First-principles data

ReNi4 (I4/m) by DFT-r2SCAN (remark: doubtful: it includes the strain energy of another functional's geometry) -> heat of formation -0.02 eV/atom
SnSi2 (Fm-3m) by MACE-MPA-0 (machine-learned potential) -> relative total energy (P3m1 phase taken as zero) 594.6 meV per atom
Bi2NiCoIn2 (R3m) by PET-OMat-S (machine-learned potential) -> lowest zone-center optical phonon frequency (negative if imaginary) 61.67 cm-1
VNb2CN2 (P-6m2) by MACE-MPA-0 (machine-learned potential) (remark: without LO-TO splitting) -> highest Γ-point phonon frequency 549 cm-1
tetragonal SrHfO3 (I4/mcm), +1.5% uniaxial strain along [100] by DFT-PBE -> low-frequency dielectric constant 44.8 [experiment: unstrained SrHfO3 (Pnma): static permittivity = 28 (single crystal)]
CdPbS2O6 (Pm), -0.75% biaxial strain in the (001) plane by DFT-PBEsol -> reciprocal of the direction-averaged inverse hole effective mass 1.633 mₑ, strain energy 0.711 meV per atom, average in-plane stress (tensile positive) -0.823 GPa
wurtzite InP by DFT-PBE -> V/N 26.5 A^3/atom [experiment: InP (F-43m): volume = 25.41 Å³/atom (diffraction)]
Zr2LaKO6 (I-42m) by r²SCAN+rVV10 -> computed energy band gap 4.21 eV
Cr3Se4 (C2/m), no spin by DFT-PBEsol -> unit cell dimension a 12.61 Å, cell parameter along the b axis 3.160 Å, c 6.004 Å, mass per unit volume 7.229 g/cc, mean NN distance 2.386 Å [experiment: Cr3Se4 (C2/m): b = 3.607 Å (diffraction, on the paper's own axes); Cr3Se4 (monoclinic, NiAs-related, C2/m): density = 5.818 g/cm³ (X-ray density, X-ray diffraction)]
VTi6SiC4 (P-6m2) by DFT-r2SCAN -> unit cell dimension a 3.047 Å, c 18.38 Å, mass per unit volume 4.656 g/cc, mean NN distance 2.222 Å
beta-Ge3N4 (P63/m), +1.6% uniaxial strain along [0001] by DFT-PBE -> conduction-band effective mass 0.23 mₑ
Al4Zn3Mg3N8 (C2), -3% uniaxial strain along [010] by DFT-PBEsol -> computed lowest direct band-gap energy E_dir 2.118 eV